Calculated properties

At the PBE level, monoclinic InSc4AlSb6 (Cm) shows a theoretical density of 4.123 g/cm3, a mean NN distance of 2.807 Å, an a of 15.54 Å, a lattice constant b of 4.596 Å, a lattice parameter c of 13.15 Å and a lattice angle β of the conventional cell of 115.6 degrees. According to PBEsol, Pb2CuTeO6 (I4/m) (+1% biaxial strain in the (001) plane) (remark: doubtful: the gap is so narrow that the bands may be inverted) has a directionally averaged hole effective mass (harmonic mean) of 1.051 m_e. At the HSE06@PBE level, monoclinic Na2In2GeS6 (Cc) (ε_[100] = +2.25%, uniaxial) shows a calculated band gap Eg of 3.2 eV. In experiments on unstrained Na2In2GeS6 (Cc), the band gap is 3.17 eV (powder, 298 K, UV-vis diffuse reflectance). At the EAM (force field) level, tetragonal AuCuAl4 (I422) (ε_[001] = -1%, uniaxial) shows a volume of 17 Å³/atom. At the r2SCAN+rVV10 level, tetragonal cesium triiodogermanate (CsGeI3) (P4/mbm) (remark: doubtful: it includes the strain energy of another functional's geometry) shows a ΔHf of -1.2 eV per atom. According to PBE, tetragonal Co2GaAl (P4/mmm) (+3% [110] uniaxial strain, lateral dimensions fixed) has an electronic density of states near the Fermi level (within about 0.2 eV) of 0.584 states/eV per atom, a mean Fermi velocity ⟨vF⟩ of 2.349 10⁵ m/s, an energy relative to the unstrained structure of 9.958 meV atom⁻¹ and a σ (uniaxial, tension positive) of 8.609 GPa. At the r2SCAN level, Co2PtNiSi4 (Pm) shows an electronic density of states near the Fermi level (within about 0.2 eV) of 0.220 states/eV per atom. At the PET-OMat-S (machine-learned potential) level, NiWO4 (P2/c) shows a volume of 11 Å³/atom. When it is measured, the volume is 10.65 Å³/atom (diffraction).